DFT results

- TiTa3Re4 in Im-3m: r2SCAN density 17.43 g/cc, energy relative to competing phases 0 meV atom⁻¹, cohesion energy 7.85 eV per atom, electronic density of states at the Fermi level N(EF) 0.60 per eV per atom
- CaGeN2 in I-42d: r2SCAN E_form -0.8 eV per atom
- TiPtSi in F-43m, temperature: 100: Boltzmann equation in PET-MAD, on a structure that the potential relaxed and DFT didn't mean lattice thermal conductivity κL at 100 K (BTE, machine learning potential) 215.77 W m-1 K-1, κL along the highest-κL direction (BTE, MLIP, 100 K) 215.77 W m-1 K-1, lattice thermal conductivity along the least conductive direction at 100 K (BTE, machine-learned potential) 215.77 W m-1 K-1, κph anisotropy ratio (max/min, 100 K, MLFF + BTE) 1.00, κL,avg (100 K, isotopically pure, BTE, MLIP) 238.91 W m-1 K-1, mean relative phonon linewidth at 100 K (BTE, machine-learning potential) 0.09 %
- actinium nitride in P63mc, hexagonal, temperature: 300: r2SCAN c-axis κ_lat at 300 K from first-principles Boltzmann transport (r²SCAN) 31.64 W m-1 K-1
- La4Sn3GeO14 in R-3m: r2SCAN bulk modulus B 177 GPa
- boron trifluoride in Cmcm, orthorhombic: HSE06+D3 theoretical band-gap energy 10.3 eV
- Ni5SbTe2 in I4/mmm, tetragonal: r2SCAN bulk resistivity at room temperature 29 uOhm cm
- Nb5Ga2Si in I4/mcm, spin-orbit: if heavy: phonons alone in r2SCAN, at 300 K phonon contribution to the electrical resistivity at 300 K at the r2SCAN level, with any spin-orbit coupling (SOC) correction included 41.80 uOhm cm, conduction-electron mean free path at 300 K calculated with r2SCAN plus any correction for spin-orbit interaction 5.0 nm
- AgZn2BO4 in I-42m: AMSET without the carriers' screening of phonons (r2SCAN's bands fitted to HSE06's, with spin-orbit coupling) polar optical phonon (POP) fraction of intrinsic hole scattering at 600 K 92 %, AMSET p-type PF_best/PF_worst at 600 K and the optimal doping for the best axis 7.4, (S²σ)_max for hole doping along the highest-PF axis (AMSET, T = 600 K) 9.2 μW/(cm K²), AMSET electrical conductivity at 600 K for a hole concentration of 10¹⁹ cm⁻³ 3 S/cm, hole mobility at p = 10¹⁹ cm⁻³ and 600 K (AMSET) 2 cm² V⁻¹ s⁻¹
- OsZn5 in Immm, orthorhombic: PBEsol E_form 0.0 eV per atom
- Be2GeN2 in Cmc21, orthorhombic, temperature: 300: HSE06 κL along the highest-κL direction (BTE, HSE06, 300 K) 84.43 W m-1 K-1, average lattice thermal conductivity without isotope scattering at 300 K from the Boltzmann transport equation using HSE06 63.08 W m-1 K-1, 4-phonon scattering normalised by total scattering for heat-transporting modes at 300 K (phonon Boltzmann equation, HSE06 hybrid DFT) 3.0 %, mean free path above which phonons carry half of the heat at 300 K (Boltzmann transport, HSE06) 106.2 nm, κL along a at 300 K (HSE06, BTE) 34.49 W m-1 K-1, HSE06-BTE κl ∥ b at 300 K 52.91 W m-1 K-1
- Ra2HgSn in Amm2, orthorhombic: HSE06 theoretical band-gap energy 0.0 eV
- AgVO3 in Fmmm: r2SCAN r2SCAN-calculated ε_inf 4.76
- Cu4AlSi in P3m1, trigonal: r2SCAN volume per atom 12 Å³ per atom
- V5NiSi2 in P-4m2, tetragonal: r2SCAN E_form -0.5 eV per atom
- YTcRu in Imma, (101) surface: r2SCAN γ_surf 1.9 J/m²
- rosiaite-type lead metaantimonate: r2SCAN+rVV10 rigidity modulus 49 GPa, elastic modulus (E) 127 GPa
- CsPtTe in Pnma, orthorhombic: r2SCAN E_form -0.7 eV per atom
- Li2NiSi in F-43m, cubic: PBEsol E_form -0.4 eV per atom
- TlBiO2 in Pbcm, orthorhombic: r2SCAN bulk modulus B 19 GPa
- (111) Mo10Re3Al surface in P4/mmm, tetragonal: r2SCAN γ_surf 3.0 J/m²
- Y3CuP3 in P63/mmc: r2SCAN volume per atom 20 Å³ per atom
- KNbO2 in P-6m2, hexagonal: r2SCAN volume per atom 13 Å³ per atom
- 2H-molybdenum ditelluride in P63/mmc, hexagonal: r2SCAN+rVV10 rigidity modulus 30 GPa, elastic modulus (E) 71 GPa
- AlCrMoO6 in P42nm: r2SCAN+U E_form -2.4 eV per atom
- Zn2SiTe4 in I-4, tetragonal: r2SCAN density 5.33 g/cc, energy relative to competing phases 24 meV atom⁻¹, cohesion energy 2.73 eV per atom
- ZrO(SeO3) in P21/m, monoclinic: r2SCAN+D4 net spin moment 0.0 μB/atom
- (230) Ag2CuTaS4 surface in Pmn21, orthorhombic: r2SCAN+rVV10 γ_surf 0.4 J/m²
- Hg2CdZnS4 in Pmn21, orthorhombic: r2SCAN+rVV10 rigidity modulus 18 GPa, elastic modulus (E) 49 GPa
- NaMg2Bi2 in C2/m, monoclinic: LDA rigidity modulus 14 GPa, elastic modulus (E) 36 GPa
- Li2In2AlGe2As in Cmc21, orthorhombic: r2SCAN bulk modulus B 53 GPa
- B6C in C2/m, monoclinic: r2SCAN volume per atom 8 Å³ per atom [lab value: B6C (Cmcm): volume = 8.21 Å³/atom (diffraction)]